According to HSE06 hybrid DFT, Ca2LaTaO6 (R-3) has a V/N of 14.4 A^3/atom.
According to SCAN+rVV10, Al2O11Si3Sn (#1) has a V/N of 13.2 A^3/atom.
According to DFT-LDA, scandium gallium nitride (ScGa4N5) (#119) has a V/N of 11.6 A^3/atom.
According to OFR2, intermetallic HfAu2 (#139) has a V/N of 17.9 A^3/atom.
At the HSE06 hybrid DFT level, scandium bismuth selenide (Sc3Bi2Se) (#71) shows a V/N of 24.6 A^3/atom.
According to EAM (force field), intermetallic TiTaAl2 (#10) has a V/N of 17.5 A^3/atom.
According to optB86b-vdW, CaIrZn (Imma) has a V/N of 17.9 A^3/atom.
According to r2SCAN meta-GGA, CdMgP4Si2 (#82) has a V/N of 21.0 A^3/atom.
At the HSE06 hybrid DFT level, intermetallic La2NiZn (#38) (ε_biax = +3% in the (001) plane) shows a V/N of 26.8 A^3/atom.
At the PET-OMAD-S (machine-learned potential) level, half-Heusler BiLuPt shows a V/N of 23.8 A^3/atom.
Measurements on unstrained YSi2 (P6/mmm) find a volume of 17.71 Å³/atom (diffraction). At the HISS level, ThSi2-type YSi2 (I41/amd) (+3% uniaxial strain along [100]) shows a V/N of 19.0 A^3/atom.
According to SevenNet-0+D3(BJ) (machine-learned potential), K2SrSnTe4 (I-42m) (+0.75% uniaxial strain along [100]) has a V/N of 34.1 A^3/atom.